DFT results

cubic double perovskite MoFeBa2O6
functional: DFT-r2SCAN
shear modulus: 83 GPa
Young's modulus: 213 GPa

orthorhombic SrSi6N8 [Imm2]
functional: DFT-r2SCAN
volume: 11.7 Å³/atom
lab value: volume = 11.64 Å³/atom (diffraction)

triclinic CdAg2SiTe3Se [P1]
functional: r2SCAN+rVV10
bulk modulus: 43 GPa

Mn6RhPt [P4/mmm]
functional: DFT-r2SCAN
largest atomic moment: 3.92 μB
magnetisation: 0.73 T
size of the spin polarisation at Fermi level: 43 %
lead of parallel spins over the best other order: -249 meV per magnetic atom
lab value: Mn6RhPt (alloy, Pm-3m): ordered moment = 3.5 μB (for Mn, 77 K, neutron powder diffraction)

AgRh2S4 [Fd-3m]
functional: DFT-r2SCAN
volume: 18.3 Å³/atom

orthorhombic BeO2H2 [P2_12_12_1]
functional: DFT-r2SCAN
volume: 7.3 Å³/atom
lab value: volume = 7.39 Å³/atom (245 K, diffraction)

(102) α-Nb2C surface [Pnma]
functional: DFT-r2SCAN
surface energy: 3.14 J/m2

(210) FeB-type TiSi surface [Pnma]
functional: DFT-r2SCAN
work function: 4.43 eV

orthorhombic Pt4Lu5 [Pnma]
functional: PBEsol+DMFT at 600 K with a fixed double counting
magnetic ions' share of the states at the poorer edge of the gap by DMFT, taken as 0 if there is no gap or a wide band sets it: 0.00 %

tetragonal Pt6FeMg [P4/mmm]
functional: DFT-r2SCAN
largest atomic moment: 3.56 μB
magnetisation: 0.46 T
size of the spin polarisation at Fermi level: 17 %
lead of parallel spins over the best other order: 29.3 meV per magnetic atom

hexagonal Na2S [P6_3/mmc]
functional: diffusion Monte Carlo on cohesion (with LDA's fixed nodes, against r2SCAN)
correction by diffusion Monte Carlo to the cohesive energy: 0.02 eV per atom

cubic GaSb
functional: derived from the RPA on a second structure type (on r2SCAN's orbitals)
absolute RPA energy difference from the rock-salt form: 276 meV per atom